Calculated properties

vdW-DF2 run on TaTiNb2Cu4 (space group P4mm) finished: DOS within ~0.2 eV of E_F = 1.000 states/eV per atom
DFT (PBE) run on cubic Ag2NiSn (space group F-43m, #216) finished: DOS within ~0.2 eV of E_F = 0.473 states/eV per atom, avg. Fermi velocity v_F = 7.112 10⁵ m/s
DFT (r2SCAN) run on TaWS4 (space group P-6m2) finished: DOS within ~0.2 eV of E_F = 0.373 states/eV per atom
PBE+D3(BJ) run on VSSe (space group P-6m2) finished: DOS within ~0.2 eV of E_F = 0.494 states/eV per atom, spin polarization near E_F = -26.87 %, maximum local spin moment = 0.752 μB
DFT (PBEsol) run on hexagonal MoSiC2 (space group P63mc, #186), uniaxial strain ε = +2% along [0001] finished: DOS within ~0.2 eV of E_F = 0.452 states/eV per atom, elastic strain energy = 5.138 meV atom⁻¹, longitudinal stress in uniaxial tension (+) or compression (−) = 7.523 GPa
DFT (PBE) run on trigonal Ga2NP (space group P3m1, #156), biaxially strained by -2% in the (0001) plane finished: DOS within ~0.2 eV of E_F = 0.092 states/eV per atom, elastic strain energy = 9.077 meV atom⁻¹, mean in-plane normal stress in the tension-positive convention = -4.571 GPa
DFT (PBE) run on orthorhombic Cu2NiSn (space group Pmmn, #59), biaxially strained by +1.5% in the (001) plane finished: DOS within ~0.2 eV of E_F = 0.467 states/eV per atom, elastic strain energy = 3.107 meV atom⁻¹, mean in-plane normal stress in the tension-positive convention = 2.241 GPa
DFT (r2SCAN) run on orthorhombic TiVSi4 (space group Amm2, #38) finished: DOS within ~0.2 eV of E_F = 0.444 states/eV per atom
DFT-LDA run on Pt3S2Se4 (space group C2/m), C2/m order with 50% unlike pairs (remark: doubtful) finished: DOS within ~0.2 eV of E_F = 0.194 states/eV per atom
DFT-LDA run on orthorhombic HfTiSi4 (space group Amm2, #38), +2.4% axial strain along [100] at fixed cross-section finished: DOS within ~0.2 eV of E_F = 0.246 states/eV per atom
vdW-DF-cx run on tetragonal MgAg6 (space group I4/mmm, #139), uniaxial strain ε = -1% along [100] finished: DOS within ~0.2 eV of E_F = 0.279 states/eV per atom, elastic strain energy = 0.195 meV atom⁻¹, longitudinal stress in uniaxial tension (+) or compression (−) = -0.470 GPa
DFT-LDA run on cubic Rh2As (space group Fm-3m, #225) finished: DOS within ~0.2 eV of E_F = 0.359 states/eV per atom, avg. Fermi velocity v_F = 7.810 10⁵ m/s
DFT (r2SCAN) run on tetragonal Th2Cu (space group I4/mcm, #140) (remark: doubtful) finished: DOS within ~0.2 eV of E_F = 1.060 states/eV per atom
PW91 run on cubic YRh2 (space group Fd-3m, #227), biaxially strained by -2.25% in the (001) plane (remark: doubtful: the k-mesh, or the interpolation on it, may be too coarse) finished: DOS within ~0.2 eV of E_F = 0.548 states/eV per atom
DFT (r2SCAN) run on MnP-type PdGe (space group Pnma, #62) finished: DOS within ~0.2 eV of E_F = 0.249 states/eV per atom
DFT-LDA run on B1 AgF, biaxially strained by -0.5% in the (110) plane (remark: doubtful) finished: DOS within ~0.2 eV of E_F = 0.268 states/eV per atom
DFT (PBEsol) run on hexagonal Ag2O (space group P-3m1, #164) finished: DOS within ~0.2 eV of E_F = 0.627 states/eV per atom, avg. Fermi velocity v_F = 3.878 10⁵ m/s
DFT-LDA run on hcp Co (space group P63/mmc, #194), P = 5 GPa finished: DOS within ~0.2 eV of E_F = 0.894 states/eV per atom, spin polarization near E_F = -51.27 %, maximum local spin moment = 1.571 μB [experimental value: Co (P63/mmc) at ambient pressure: ordered moment 1.71 μB (powder, for Co)]
DFT-LDA run on monoclinic IrPt3Si4 (space group Pm, #6), biaxially strained by -1.2% in the (010) plane finished: DOS within ~0.2 eV of E_F = 0.232 states/eV per atom
DFT (r2SCAN) run on cubic Mn3AlC (space group Pm-3m, #221) finished: DOS within ~0.2 eV of E_F = 0.719 states/eV per atom, spin polarization near E_F = -53.13 %, maximum local spin moment = 2.264 μB [experimental value: ordered moment 1.25 μB (perovskite type, for Mn)]
RPBE run on tetragonal SrPbRu2O6 (space group I-42m, #121) finished: DOS within ~0.2 eV of E_F = 0.476 states/eV per atom, spin polarization near E_F = -35.22 %, maximum local spin moment = 1.261 μB
PBE+D2 run on trigonal PdTeSe (space group P3m1, #156), biaxially strained by -1.5% in the (0001) plane finished: DOS within ~0.2 eV of E_F = 0.469 states/eV per atom
DFT (PBEsol) run on tetragonal Ag3Sn4 (space group I4/mmm, #139), at the lattice parameters of Ag3In4 finished: DOS within ~0.2 eV of E_F = 0.461 states/eV per atom
DFT (PBEsol) run on Au (space group Fm-3m), +1.5% biaxial strain in the (001) plane finished: DOS within ~0.2 eV of E_F = 0.295 states/eV per atom, avg. Fermi velocity v_F = 13.15 10⁵ m/s
vdW-DF-C09 run on tetragonal La2PbSnO6 (space group P4/mmm, #123) (remark: doubtful: the average over energy may be far from the value at the Fermi level itself, and can even change the other way) finished: DOS within ~0.2 eV of E_F = 1.553 states/eV per atom
PBE+rVV10L run on tetragonal HfSnSe4 (space group P4/mmm, #123) finished: DOS within ~0.2 eV of E_F = 0.584 states/eV per atom
DFT (PBEsol) run on hcp Y finished: DOS within ~0.2 eV of E_F = 1.875 states/eV per atom, avg. Fermi velocity v_F = 3.007 10⁵ m/s
DFT (PBE) run on orthorhombic Sn3Ge3Si4 (space group Imm2, #44), +1.5% axial strain along [010] at fixed cross-section finished: DOS within ~0.2 eV of E_F = 0.105 states/eV per atom, elastic strain energy = 1.782 meV atom⁻¹, longitudinal stress in uniaxial tension (+) or compression (−) = 1.506 GPa
DFT-LDA run on rhombohedral EuCuO2 (space group R-3m, #166) finished: DOS within ~0.2 eV of E_F = 1.230 states/eV per atom, avg. Fermi velocity v_F = 0.952 10⁵ m/s, spin polarization near E_F = 100 %, maximum local spin moment = 6.145 μB
rSCAN run on rhombohedral Fe5Co4Ni (space group R-3m, #166), biaxially strained by +2.25% in the (0001) plane (remark: doubtful: the average over energy may be far from the value at the Fermi level itself, and can even change the other way) finished: DOS within ~0.2 eV of E_F = 0.797 states/eV per atom, spin polarization near E_F = -66.10 %
DFT (PBEsol) run on orthorhombic PdAuPb4Sb4 (space group C222, #21) finished: DOS within ~0.2 eV of E_F = 0.480 states/eV per atom
DFT (PBEsol) run on W3Mo3PtAg (space group Pmmm) finished: DOS within ~0.2 eV of E_F = 0.667 states/eV per atom, shear modulus (VRH average) = 119.6 GPa, polycrystalline Young's modulus (Hill) = 314.3 GPa, Voigt-Reuss-Hill Poisson ratio ν_VRH = 0.314, aggregate compressional wave velocity V_P = 5.348 km/s, transverse elastic wave velocity in the polycrystal = 2.784 km/s